Compound	Symmetry	System	Functional	Remark	Result	lab value
Te2O3F2	P-1	-	rVV10	without LO-TO splitting	highest-frequency Γ mode without LO–TO splitting 661 1/cm	-
2H-BaNiO3	P63/mmc	+3% biaxial strain in the (0001) plane	GGA-PBEsol	-	energy relative to the unstrained structure 14.78 meV per atom; average in-plane stress (tensile positive) 5.724 GPa	-
PdPtF6	R-3	-1% uniaxial strain along [0001]	HSE	doubtful: it relaxed to a cell whose proportions differ from the given one's by over 8%	average volume per atom 15 Å^3/atom	unstrained PdPtF6 (R-3): volume 13.11 Å³/atom (diffraction)
CuAuSn	I4/mmm	+4.5% uniaxial strain along [110]	MACE-MPA-0 (machine-learned potential)	-	energy relative to the unstrained structure 5.610 meV per atom; uniaxial normal stress (compression negative) 1.961 GPa	-